HSE06+D3(BJ) gives arsenic triiodide [P-31m] a calculated lowest direct bandgap of 2.547 eV. vdW-DF2 predicts that Janus SnSSe has a calculated lowest direct bandgap of 1.059 eV. DFT-LDA gives InSbSeTe2 [R3m] (remark: doubtful: the gap is so narrow that the bands may be crossed or inverted) a calculated lowest direct bandgap of 0.218 eV. GGA-PBE gives the (11-20) surface of magnesium cadmium zinc oxide (MgCdZnO3) [P3m1] (film 6.3 angstroms in thickness) a calculated lowest direct bandgap of 1.003 eV. HSEsol predicts that magnesium oxide [Pm-3n] has a calculated lowest direct bandgap of 4.348 eV. In the lab, MgO (rock-salt, Fm-3m) shows a band gap of 7.8 eV (approximate). HSE predicts that the (11-20) surface of Mg4S2SeTe [P3m1] (film 10.5 angstroms in thickness) has a calculated lowest direct bandgap of 3.187 eV. GGA-PBEsol predicts that the (11-20) surface of ordered CdS0.5Se0.5 [R-3m] (film 7.9 angstroms in thickness) has a calculated lowest direct bandgap of 0.209 eV. HSE06@PBE gives a sheet of GaTe [R3m] (3 layers) a calculated lowest direct bandgap of 1.562 eV. Experiment gives GaTe (P63/mmc) a smallest direct gap of 1.45 eV (film, optical transmission).